First-principles data

| crystal | symmetry | system | theory | remark | result | lab value |
|---|---|---|---|---|---|---|
| BaPRu2Si | I4mm | uniaxial strain ∥ [001]: -1% | CHGNet 0.3.0 (machine-learned potential) | - | elastic strain energy 0.260 meV atom⁻¹; uniaxial stress σ (positive in tension) -0.377 GPa | - |
| InMnPt6 | P4/mmm | +3.6% shear deformation between [110] and [001] | r²SCAN | - | mean density of states in a window of roughly ±0.2 eV centred on EF 0.745 states/eV per atom; spin polarisation near the Fermi level 13.81 %; maximum atom-resolved spin moment 4.045 Bohr magnetons; elastic strain energy 5.569 meV atom⁻¹; shear stress component 3.167 GPa | - |
| B6NP5 | Pmm2 | -1.5% biaxial strain in the (001) plane | HSE06 | - | calculated energy gap 1.7 eV | - |
| Al4As3Sb | R3m | -2% uniaxial strain along [0001] | HSEsol | - | me* 0.31 mₑ | - |
| PY5 | R-3m | - | r²SCAN | - | density ρ 4.216 g/cm³; average nearest-neighbor distance ⟨dNN⟩ 3.167 Å; a 3.765 Å; length of lattice vector c 45.76 Å; ⟨d⟩ from the P site to its 6 NNs 2.728 Å | - |
| N-niobia | - | -3.6% biaxial strain in (001), no Poisson relaxation | r²SCAN | doubtful: the cell isn't fully relaxed | elastic strain energy 45.62 meV atom⁻¹; direction-averaged in-plane stress σip (positive for tension) -14.21 GPa | - |
| La3Sn4Ge2 | C2/m | - | r2SCAN+SOC | - | atomic volume 28 Å³ per atom | - |
| CoNiIn2 | P3m1 | on the lattice of AgNiIn2 | rSCAN | - | mean density of states in a window of roughly ±0.2 eV centred on EF 0.605 states/eV per atom; spin polarisation near the Fermi level -47.97 %; maximum atom-resolved spin moment 2.057 Bohr magnetons | - |
| B2Fe3Ho | P6/mmm | - | MACE-MPA-0 (machine-learned potential) | - | Hill shear modulus 109.7 GPa; Hill-averaged Young's modulus 276.1 GPa; single-crystal elastic constant C11 316.3 GPa; single-crystal elastic constant C12 107.9 GPa; single-crystal elastic constant C13 144.8 GPa; single-crystal elastic constant C33 286.0 GPa | - |
| Ag2Au5Mg | I4/mmm | - | PBEsol | - | mean density of states in a window of roughly ±0.2 eV centred on EF 0.285 states/eV per atom | - |
| BaCaScNbO6 | R3 | on the lattice of BaSrScNbO6 | HSE06 | - | calculated energy gap 4.7 eV | - |
| FeB-type titanium monoboride | - | uniaxial strain ∥ [100]: +1.5% | SevenNet-l3i5 (machine-learned potential) | - | atomic volume 11 Å³ per atom | unstrained TiB (Pnma): volume = 10.67 Å³/atom (diffraction) |